r²SCAN predicts that triclinic SrPt2O4 (P-1) has a volume of 13.3 Å³ per atom.
r²SCAN+rVV10 predicts that rhombohedral Y7RhBr12 (R-3) has a volume of 30.8 Å³ per atom.
r²SCAN+rVV10 gives rhombohedral K3Ac3US8 (R-3m) a volume of 31.8 Å³ per atom.
r²SCAN predicts that tetragonal Mg2CuIn8 (P4/mmm) has a volume of 23.4 Å³ per atom.
r²SCAN+rVV10 predicts that orthorhombic La2CuInSe4 (Cmcm) has a volume of 28.1 Å³ per atom.
r²SCAN predicts that cubic Ta3Fe20B6 (Fm-3m) has a volume of 10.7 Å³ per atom.
r²SCAN predicts that tetragonal Ag4ZrF10 (I4/m) has a volume of 13.4 Å³ per atom.
r²SCAN predicts that tetragonal MnPd4PtAs (P4/mmm) has a volume of 15.6 Å³ per atom.
r²SCAN gives orthorhombic BaSrBiNbO6 (P222) a volume of 15.4 Å³ per atom.
r²SCAN predicts that tetragonal Y2FeNi3Ge4 (P-4m2) has a volume of 16.0 Å³ per atom.
r²SCAN+rVV10 predicts that triclinic C26H16N8O2 (P-1) has a volume of 10.0 Å³ per atom.
r²SCAN gives orthorhombic Y2SnGe2 (Cmmm) a volume of 23.6 Å³ per atom.
r²SCAN predicts that tetragonal Li2GdYF8 (I-4) has a volume of 12.1 Å³ per atom.
r²SCAN gives orthorhombic BiFeSe (Pbca) a volume of 22.5 Å³ per atom.
r²SCAN predicts that V5MnRu6 (Cmmm) has a volume of 13.4 Å³ per atom.
r²SCAN gives tetragonal EuNi2Si2N (I4/mmm) a volume of 14.0 Å³ per atom.
r²SCAN predicts that orthorhombic Mg3Ag (Pmmn) has a volume of 19.8 Å³ per atom.
r²SCAN gives tetragonal Ca2IrCdN (P4/mmm) a volume of 19.6 Å³ per atom.
r²SCAN predicts that tetragonal Ta5SnB2 (I4/mcm) has a volume of 15.1 Å³ per atom.
r²SCAN predicts that tetragonal Co4Pt (I4/m) has a volume of 11.9 Å³ per atom.
r²SCAN+rVV10 predicts that rhombohedral La8Ir3PdTe4 (R-3m) has a volume of 30.2 Å³ per atom.
r²SCAN gives monoclinic AgBiCuF6 (C2/c) a volume of 15.2 Å³ per atom.
r²SCAN+rVV10 gives triclinic C18H12F4 (P-1) a volume of 9.7 Å³ per atom. In the lab, C18H12F4 (P-1) shows a volume of 10.41 Å³/atom (183 K, diffraction).
r²SCAN predicts that orthorhombic Ca3In2Ga3 (Cmcm) has a volume of 24.6 Å³ per atom.